Computed values

| compound | symmetry | functional | result | observed |
|---|---|---|---|---|
| NbSiO4 | I41/amd | HSE06 | calculated min. direct gap 2.58 eV; calculated band gap with SOC 2.20 eV | - |
| huntite-type YAB | - | r2SCAN | calculated min. direct gap 6.16 eV | optical gap 7.5 eV (ultraviolet transmission cutoff) |
| BaSr2PbF8 | R-3m | HSE06 | calculated min. direct gap 6.46 eV; calculated band gap with SOC 5.86 eV | - |
| hexagonal GST | P-3m1 | HSE06 | calculated min. direct gap 0.31 eV | optical gap 0.5 eV (hexagonal) |
| BaAl2Te4 | Cccm | HSE06+D3 | calculated min. direct gap 2.36 eV; crystallographic density Dx 5.04 g/cm3 | - |
| chalcopyrite silver aluminum selenide | I-42d | HSE06 | calculated min. direct gap 2.35 eV | band gap 2.55 eV (chalcopyrite) |
| InSbSe | Pnma | HSE06 | calculated min. direct gap 1.47 eV; calculated band gap with SOC 1.38 eV | - |
| NaSrCaSi4O10F | P-1 | HSE06 | calculated min. direct gap 6.72 eV | - |